Simulation summary

## half-Heusler ScPtSn
DFT (PBEsol) results
electron-phonon coupling constant λ: 0.404
electrons' mean free path at 300 K: 4.752 nm

## KTaN₂ (#122)
r2SCAN meta-GGA results
energy of formation: -1.11 eV/atom

## Bi₂S₂Se (#166), uniaxial strain ε = +1.6% along [1-100]
HSE06+D3(BJ) results
computed smallest direct gap: 1.168 eV
energy relative to the unstrained cell: 1.456 meV/atom
uniaxial stress, positive in tension: 1.155 GPa

## Cu3Au-type TiIr₃
DFT (PBEsol) results
Poisson's ratio (Hill average): 0.264
longitudinal speed of sound in a polycrystal: 5.585 km/s
transverse speed of sound in a polycrystal: 3.163 km/s
elastic Debye temperature: 433.5 K

## ZnSe (#180)
HISS results
computed band gap: 2.10 eV
experiment: ZnSe (F-43m): band gap = 2.7 eV (p-type)

## Mg₃YZn₄ (#123)
r2SCAN meta-GGA results
density: 4.710 g/cm³
mean distance to the nearest neighbour: 2.865 Å
lattice constant a: 4.610 Å
lattice constant c: 7.021 Å
mean distance from the Zn site to its 14 nearest neighbours: 3.089 Å

## Sc₆Si₂TeSe₃ (#5)
r2SCAN meta-GGA results
mean distance from Se to its 6 nearest neighbours: 2.792 Å
mean distance from Te to its 6 nearest neighbours: 2.897 Å

## HgO2 (Pa-3)
DFT (PBEsol) results
density of states within about 0.4 eV of the Fermi level: 0.316 states/eV per atom

## rhombohedral BaTiO3 (R3m), +2.25% uniaxial strain along [11-20], other dimensions held
DFT (PBEsol) results
remark: without LO-TO splitting
top optical phonon: 517 cm-1
experiment: unstrained BaTiO3 (R3m): highest zone-centre phonon = 522 cm⁻¹ (single crystal, Raman scattering)

## CSi₃ (#42)
DFT (PBEsol) results
volume: 15.3 Å³/atom

## Ca₂HgF₆ (#71)
TPSSh results
computed band gap: 4.38 eV

## double perovskite LiLa₂NbO₆
DFT (PBEsol) results
bulk modulus: 103 GPa

## CuAg (#187)
PET-OMAD-S (machine-learned potential) results
volume: 14.2 Å³/atom

## TiNbAlC (#186)
r2SCAN meta-GGA results
energy of formation: -0.75 eV/atom

## Ti₂VNi (#123)
vdW-DF-cx results
energy of formation: -0.21 eV/atom

## MgTiZn (#129)
MACE-MPA-0 (machine-learned potential) results
remark: doubtful: it relaxed to a cell whose proportions differ from the given one's by over 8%; without LO-TO splitting
top optical phonon: 246 cm-1

## Ca₃SeC₃ (#187), uniaxial ε_[0001] = -2.25%, ε_⊥ = 0
SG4 results
energy relative to the unstrained cell: 4.028 meV/atom
uniaxial stress, positive in tension: -2.995 GPa

## Au₂CdGeSeSTe₂ (#8)
DFT (PBEsol) results
remark: without LO-TO splitting
top optical phonon: 299 cm-1

## Cd3Hg2S3Se2 (R3m)
DFT (PBEsol) results
bulk modulus: 57 GPa

## pyrochlore Sc₂Si₂O₇, at a pressure of 2 GPa
MS0 results
computed smallest direct gap: 4.657 eV

## CsInMo2O8 (P-3m1)
DD-RSH-CAM results
computed band gap: 8.41 eV

## Ba₆MgZnSe₈ (#155)
DFT (PBEsol) results
static permittivity: 13.1

## TaW₃ (#71), +1% (001) biaxial strain
HSE06 hybrid DFT results
lowest optical phonon at the zone centre (negative if imaginary): 157.9 cm⁻¹

## gamma′-Co₃Al
DFT (PBEsol) results
volume: 11.0 Å³/atom

## Mg₂WCu₃ (#123)
WC results
density of states within about 0.2 eV of the Fermi level: 0.406 states/eV per atom

## RbBeBr2Cl (Cmc21)
DFT-LDA results
remark: doubtful: it includes the strain energy of another functional's geometry
energy of mixing from RbBeCl3 and RbBeBr3 in the Cmc21 structure: 0.453 meV/atom

## YIr₃B₂ (#191)
PET-OMat-S (machine-learned potential) results
lowest optical phonon at the zone centre (negative if imaginary): 64.40 cm⁻¹

## Ag₂La₂ON₃ (#6)
r2SCAN meta-GGA results
elastic Debye temperature: 337.3 K

## Ta₂V₂WMo (#99)
HISS results
density of states within about 0.2 eV of the Fermi level: 0.792 states/eV per atom

## VIr₂Zn (#123)
r2SCAN meta-GGA results
lowest optical phonon at the zone centre (negative if imaginary): 85.36 cm⁻¹

## BeZnSe₂ (#115)
PET-MAD-S 1.6 (machine-learned potential) results
energy relative to the Pmn21 structure: 3.91 meV/atom

## AsO₂ (#229)
HSE06+D3(BJ) results
computed band gap: 0.00 eV